DFT results

Formula  Space group  Case  Theory  Remark  Result  lab value
CuAlTi₂O₆  R3, no. 146  +2.4% equibiaxial strain in (0001), other strain components zero  HSEsol  -  computed energy band gap 2.27 eV  -
NbNi3  Pmmn  -  SCAN  doubtful: it includes the strain energy of another functional's geometry  E_form -0.29 eV per atom  formation enthalpy -130 kJ/mol (give or take 0.049, by calorimetry)
hexagonal Ge2Sb2Te5  P-3m1  -1% biaxial strain in the (0001) plane  rev-vdW-DF2  -  strain energy per atom 1.795 meV/atom; half-trace of the in-plane stress tensor (compression negative) -0.810 GPa  -
Pb₃ZrTi₂O₉  Cmmm, no. 65  -  r²SCAN  doubtful  hole effective mass (harmonic mean over directions) 0.511 m₀  -